HSE gives orthorhombic Rh₅Pt (space group Cmmm) a lowest optical phonon at the zone centre (negative if imaginary) of 134.5 cm⁻¹.

SevenNet-l3i5 (machine-learned potential) gives tetragonal Mn₃CoPtNi (space group P4mm) an elastic constant C44 of 82.04 GPa, a Poisson's ratio (Hill average) of 0.324, a longitudinal speed of sound in a polycrystal of 4.540 km/s, a transverse speed of sound in a polycrystal of 2.316 km/s and an elastic Debye temperature of 327.2 K.

rVV10 predicts that monoclinic C₄F₁₂O₅Sb₂ (space group C2/c) (at 2 GPa) has a volume of 12.6 Å³ per atom. Experiment gives C4F12O5Sb2 (C2/c) at ambient pressure a volume of 14.76 Å³/atom (diffraction).

GGA-PBEsol gives rhombohedral RaPdCl₆ (space group R-3m) (remark: doubtful) a mean electron effective mass of 0.49 electron masses.

SCAN gives HfZrSe2Te2 (space group P-3m1) (-1% biaxial strain in the (0001) plane) a density of states within about 0.4 eV of the Fermi level of 0.203 states/eV per atom.

HSE gives rhombohedral Au₃TeO₃F₃ (space group R3) (at the lattice parameters of Ag₃TeO₃F₃) a calculated band gap of 0.00 eV.

revTPSS predicts that tetragonal NiAu₃ (space group I4/mmm) (remark: doubtful: the average over energy may be far from the value at the Fermi level itself, and can even change the other way) has a density of states within about 0.2 eV of the Fermi level of 0.611 states/eV per atom.

rVV10 gives monoclinic C₈H₁₀S₄ (space group P2₁) a formation energy of -0.08 eV per atom.